PBE run on NbWS4 (P-6m2), on the lattice of NbWSe4 finished: N(E) within ~0.2 eV of E_F = 0.511 states/eV per atom
PBEsol run on BaTl2 (P63/mmc) (remark: doubtful) finished: N(E) within ~0.2 eV of E_F = 0.182 states/eV per atom
AM05 run on ordered NiSi0.25Ge0.75 (Pm), +1% uniaxial strain along [001] finished: N(E) within ~0.2 eV of E_F = 0.305 states/eV per atom
PBEsol run on Fe3Co2Mn (Cmmm) finished: N(E) within ~0.2 eV of E_F = 0.817 states/eV per atom, spin polarization P close to the Fermi level = 23.97 %, maximum local spin moment = 2.584 μ_B
TPSS run on In2AlAsSb2 (F222), +3% biaxial strain in the (001) plane finished: N(E) within ~0.2 eV of E_F = 0.429 states/eV per atom, E_strained − E_unstrained = 12.81 meV per atom, half-trace of the in-plane stress tensor (compression negative) = 2.877 GPa
PBEsol run on RhRu2 (P-3m1) finished: N(E) within ~0.2 eV of E_F = 1.083 states/eV per atom, average Fermi velocity = 5.219 10⁵ m/s
RPBE run on Ru3Pt (Imm2), +1.5% biaxial strain in the (001) plane finished: N(E) within ~0.2 eV of E_F = 1.163 states/eV per atom, average Fermi velocity = 3.713 10⁵ m/s
rev-vdW-DF2 run on Ge2Ga2Te5 (R3m) finished: N(E) within ~0.2 eV of E_F = 0.298 states/eV per atom
LDA run on AuCuSn2 (P-3m1), -1.6% biaxial strain in the (0001) plane finished: N(E) within ~0.2 eV of E_F = 0.306 states/eV per atom, average Fermi velocity = 11.64 10⁵ m/s, E_strained − E_unstrained = 5.937 meV per atom, half-trace of the in-plane stress tensor (compression negative) = -3.124 GPa
PBEsol run on ordered PdGe0.4Si0.6 (C2/m) finished: N(E) within ~0.2 eV of E_F = 0.340 states/eV per atom
r2SCAN run on Zn2PdAl (F-43m) finished: N(E) within ~0.2 eV of E_F = 0.188 states/eV per atom, average Fermi velocity = 13.52 10⁵ m/s
RPBE+SOC run on LiWO2 (R-3m) finished: N(E) within ~0.2 eV of E_F = 0.223 states/eV per atom, average Fermi velocity = 6.871 10⁵ m/s
PW91 run on Au (Fm-3m) finished: N(E) within ~0.2 eV of E_F = 0.284 states/eV per atom, average Fermi velocity = 13.74 10⁵ m/s
PBE run on NbWS2Se2, 2D sheet, +1% uniaxial strain along a shortest lattice vector finished: N(E) within ~0.2 eV of E_F = 0.484 states/eV per atom
PBEsol run on Bi4SbO4I (C2/m) finished: N(E) within ~0.2 eV of E_F = 0.083 states/eV per atom
LDA run on MgSn3S4 (Pmm2), at 4.5 GPa (remark: doubtful) finished: N(E) within ~0.2 eV of E_F = 0.019 states/eV per atom
r2SCAN run on diamond cubic tin, +0.75% biaxial strain in the (001) plane finished: N(E) within ~0.2 eV of E_F = 0.034 states/eV per atom, E_strained − E_unstrained = 0.833 meV per atom, half-trace of the in-plane stress tensor (compression negative) = 0.492 GPa
PBE run on ordered Hf0.5Zr0.5C (R-3m), +1% biaxial strain in the (0001) plane finished: N(E) within ~0.2 eV of E_F = 0.144 states/eV per atom, E_strained − E_unstrained = 4.047 meV per atom, half-trace of the in-plane stress tensor (compression negative) = 5.024 GPa
PBE+rVV10L run on B2 NbRu (Pm-3m) finished: N(E) within ~0.2 eV of E_F = 1.513 states/eV per atom, average Fermi velocity = 3.237 10⁵ m/s
PBEsol run on copper nickel tin sulfide (Cu2NiSnS4) (I-4), -2.25% biaxial strain in the (001) plane finished: N(E) within ~0.2 eV of E_F = 0.696 states/eV per atom, maximum local spin moment = 0.004 μ_B, E_strained − E_unstrained = 4.238 meV per atom, half-trace of the in-plane stress tensor (compression negative) = -1.632 GPa, spin polarization P close to the Fermi level = -2.42 %
LDA run on LaPd2Si (R-3m) finished: N(E) within ~0.2 eV of E_F = 0.530 states/eV per atom, average Fermi velocity = 5.633 10⁵ m/s
PBE run on NbN (Fm-3m) (remark: doubtful) finished: N(E) within ~0.2 eV of E_F = 0.458 states/eV per atom
PBE run on NbWSe4, sheet finished: N(E) within ~0.2 eV of E_F = 0.583 states/eV per atom
AM05 run on CdMnSSe (R3m) (remark: not the ground state; doubtful) finished: N(E) within ~0.2 eV of E_F = 0.084 states/eV per atom, spin polarization P close to the Fermi level = 68.76 %
PBEsol run on CoNiB2 (Pmn21) finished: N(E) within ~0.2 eV of E_F = 0.454 states/eV per atom
PBEsol run on Cu (Fm-3m) finished: N(E) within ~0.2 eV of E_F = 0.298 states/eV per atom, average Fermi velocity = 10.94 10⁵ m/s, Voigt–Reuss–Hill shear modulus = 58.32 GPa, aggregate Young's modulus Y (VRH) = 156.5 GPa, c11 = 204.3 GPa, c12 = 144.9 GPa [lab value: shear modulus = 45.4 GPa (polycrystal, 295 K, reviewed average of published measurements), Young's modulus = 120 GPa (293 K, soft), C11 = 168.3 GPa (fcc), C12 = 121.4 GPa (cubic, single crystal, 298 K)]
r2SCAN run on LaMnAu2 (P4/mmm) finished: N(E) within ~0.2 eV of E_F = 0.559 states/eV per atom, average Fermi velocity = 5.099 10⁵ m/s, spin polarization P close to the Fermi level = -17.08 %, maximum local spin moment = 4.157 μ_B
r2SCAN run on Ni3Fe (Pmmn) finished: N(E) within ~0.2 eV of E_F = 0.699 states/eV per atom, spin polarization P close to the Fermi level = -62.44 %, maximum local spin moment = 3.048 μ_B [lab value: Ni3Fe (Pm-3m): ordered moment = 2.75 μB (for Fe, neutron diffraction)]
r2SCAN run on TiTaAl6 (P4/mmm), +0.5% biaxial strain in the (001) plane finished: N(E) within ~0.2 eV of E_F = 0.268 states/eV per atom
PBE run on AuZn (Fd-3m) finished: N(E) within ~0.2 eV of E_F = 0.257 states/eV per atom, average Fermi velocity = 14.00 10⁵ m/s
PBE run on NbMoCN (R3m), -3% biaxial strain in the (0001) plane finished: N(E) within ~0.2 eV of E_F = 0.363 states/eV per atom, average Fermi velocity = 5.468 10⁵ m/s, E_strained − E_unstrained = 35.20 meV per atom, half-trace of the in-plane stress tensor (compression negative) = -17.26 GPa
PBEsol run on Pt3PdGeSi3 (Pm), +1% biaxial strain in the (010) plane, other dimensions held finished: N(E) within ~0.2 eV of E_F = 0.249 states/eV per atom, E_strained − E_unstrained = 3.378 meV per atom, half-trace of the in-plane stress tensor (compression negative) = 3.722 GPa